Computed values

tetragonal Ta2Co (I4/mcm) by r²SCAN → phonon energy below which half of the resistivity at 77 K lies 12 meV
monoclinic strontium germanate (SrGeO3) (C2/c) by r²SCAN → nearest neighbours (Ge–O) 1.70 Å, nearest neighbours (Sr–O) 2.39 Å
monoclinic potassium chromium trifluoride (KCrF3) (C2/m) by r²SCAN+U → isochoric specific heat at 298 K 0.751 J/(g K)
AgMg2InSe4 (Cm) by r²SCAN+rVV10 and r²SCAN (remark: signs depend on the cell's orientation) → piezoelectric strain coefficient (d31) 8.7 pC/N, piezoelectric strain coefficient (d32) -1.7 pC/N, piezoelectric strain coefficient (d33) -4.0 pC/N, piezoelectric strain coefficient (d35) 1.3 pC/N
monoclinic Ag2IF·H2O (P2_1) by r²SCAN + spin-orbit coupling → undoped conductivity over relaxation time (900 K) 0.00084 ×10¹⁸ per Ω m s
monoclinic Cu2(AsO4)Cl (P2_1/m) by r²SCAN → rms displacement along one axis at 0 K (Cu) 0.045 Å, rms displacement along one axis at 0 K (As) 0.036 Å, rms displacement along one axis at 0 K (O) 0.061 Å, rms displacement along one axis at 0 K (Cl) 0.055 Å
tetragonal BaMg4Si3 (P4/mmm) by HSE06 + spin-orbit coupling → undoped conductivity over relaxation time (a, 300 K) 34 ×10¹⁸ per Ω m s, undoped conductivity over relaxation time (a, 600 K) 39 ×10¹⁸ per Ω m s, undoped conductivity over relaxation time (a, 900 K) 47 ×10¹⁸ per Ω m s, undoped conductivity over relaxation time (c, 300 K) 13 ×10¹⁸ per Ω m s, undoped conductivity over relaxation time (c, 600 K) 15 ×10¹⁸ per Ω m s, undoped conductivity over relaxation time (c, 900 K) 17 ×10¹⁸ per Ω m s
TiP2S6 (Fdd2), at 300 K by r²SCAN → frequency below which heat is carried in 100 nm grains (50%) 42 cm-1, frequency below which heat is carried in 100 nm grains (90%) 115 cm-1
AuGa5Te8 (C2) by HSE06 + spin-orbit coupling → undoped Seebeck coefficient with scattering by density of states (300 K) -561 μV/K, undoped Seebeck coefficient with scattering by density of states (600 K) -345 μV/K, undoped Seebeck coefficient with scattering by density of states (900 K) -253 μV/K
triclinic C10H12S4 (P-1) by r²SCAN+rVV10 → highest phonon frequency 3135 cm-1, highest longitudinal phonon frequency at gamma 3135 cm-1, mean phonon frequency 1090 cm-1, Debye temperature of the mean phonon frequency 2091 K, widest phonon gap 1336 cm-1, zero point energy 202.7 meV/atom
NdNiAl (P-62m) by r²SCAN → highest mode slope 5.9 cm-1/GPa, highest mode Gruneisen parameter 1.60, least Gruneisen parameter of modes from 50 cm-1 0.9, bulk modulus 86 GPa
cubic Be4TeO7 (F-43m) by r²SCAN (remark: signs depend on the cell's orientation) → piezoelectric strain coefficient (d14) 0.0 pC/N
tetragonal RbLiZn2O3 (P4_2/mnm), at a temperature of 300 K by r²SCAN → frequency below which heat is carried in 100 nm grains (50%) 70 cm-1, frequency below which heat is carried in 100 nm grains (90%) 164 cm-1
CaHBr (P4/nmm) by r²SCAN+rVV10 → mean phonon frequency (Ca) 181 cm-1, mean phonon frequency (H) 945 cm-1, mean phonon frequency (Br) 103 cm-1
monoclinic Rb3Sr2UO6 (C2/m), at a temperature of 600 K by r²SCAN+U → lattice thermal conductivity (a) 1.9 W/(m K), lattice thermal conductivity (b) 1.7 W/(m K), lattice thermal conductivity (c) 1.4 W/(m K)
triclinic SnSb2Se5 (P1) by r²SCAN+rVV10 and r²SCAN → largest clamped film e31f 0.36 C/m², largest harvesting figure 1.1 GPa
TiOBr (Pmmn) by r²SCAN+U+rVV10 (remark: without LO-TO splitting) → highest zone-center phonon frequency 578 cm⁻¹ [experiment: highest zone-centre phonon 598 cm⁻¹ (single crystal, 100 K, polarized Raman scattering)]
monoclinic BaRh(PO4)2 (C2/m), at a temperature of 300 K by r²SCAN → lattice thermal conductivity 2.5 W/(m K), isotopically pure lattice thermal conductivity 2.6 W/(m K), lattice thermal conductivity in 100 nm grains 2.1 W/(m K), lattice thermal diffusivity 1.2 mm²/s, isochoric heat capacity 2.06 MJ/(m³ K), heat capacity weighted anharmonic linewidth percent of frequency 2.7
Zr3SnO8 (P-43m) by r²SCAN → elastic constant (C11) 367 GPa, elastic constant (C12) 159 GPa, elastic constant (C44) 29.0 GPa
hexagonal WMoTeSe3 (P-6m2) by r²SCAN and r²SCAN+rVV10 → highest polar longitudinal frequency 350 cm-1
Ca6SnO8 (Fm-3m) by r²SCAN → highest phonon frequency 583 cm-1, highest longitudinal phonon frequency at gamma 583 cm-1, mean phonon frequency 311 cm-1, Debye temperature of the mean phonon frequency 596 K, widest phonon gap 0 cm-1, zero point energy 57.8 meV/atom
tetragonal Ba2Fe2OSe2F2 (I4/mmm) by r²SCAN → mean on site force constant (Ba) 104 N/m, mean on site force constant (Fe) 78 N/m, mean on site force constant (O) 95 N/m, mean on site force constant (Se) 90 N/m, mean on site force constant (F) 65 N/m
monoclinic In3AsSe3 (Cm) by r²SCAN+rVV10 and r²SCAN → elastic constant (C46) 4.5 GPa
Sr4SnTe5 (I4/mmm), holes by HSE06 + spin-orbit coupling → highest power factor over relaxation time (with a coefficient of at least 100 microvolt per K, 300 K) 6.9 ×10¹⁰ W/(m K² s), highest power factor over relaxation time (with a coefficient of at least 100 microvolt per K, 600 K) 13 ×10¹⁰ W/(m K² s)